First-principles data

chalcopyrite AgAlS₂ by SCAN → lattice constant a 5.703 Å, lattice constant c 10.351 Å; vs expt.: a = 5.707, c = 10.28 Å (chalcopyrite, 298 K)
m-HfO₂ by GGA-PBEsol → lattice constant a 5.097 Å, lattice constant c 5.267 Å, cell angle β 99.65 degrees; vs expt.: a = 5.116, b = 5.172, c = 5.295 Å (on the paper's own axes)